[DFT (r2SCAN)] LaRhAs (#194): volume = 22.0 Å³ per atom [lab value: LaRhAs (I41md): volume 21.84 Å³/atom (diffraction)]